First-principles data

At the DFT (PBEsol) level, Zr2SiGeO8 [I-4m2] shows a volume of 11.3 Å³/atom.
At the PET-OMat-S+D3(BJ) (machine-learned potential) level, PbMg$_2$SiP$_4$ [I$\bar{4}$] shows a volume of 23.1 Å³/atom.
According to DFT (PBEsol), Bi$_5$Sb$_3$O$_{14}$ [P$\bar{1}$] has a volume of 15.1 Å³/atom.
At the HSE06 hybrid DFT level, MnAuCs$_2$Br$_6$ [I4/mmm] shows a volume of 35.8 Å³/atom.
At the PET-OMAD-S (machine-learned potential) level, PbTe [Cmcm] shows a volume of 34.0 Å³/atom. Experimentally, PbTe (Fm-3m) has a volume of 29.18 Å³/atom (diffraction).
At the MACE-MPA-0 (machine-learned potential) level, NiRh$_2$Cs$_2$S$_4$ [Fmmm] (remark: doubtful: it relaxed to a cell whose proportions differ from the given one's by over 8%) shows a volume of 27.5 Å³/atom.
According to MS-B86bl, ZrPdCoSi$_2$ [F222] has a volume of 14.5 Å³/atom.
According to revTPSS, AgCuPt$_3$W [I4/mmm] has a volume of 14.8 Å³/atom.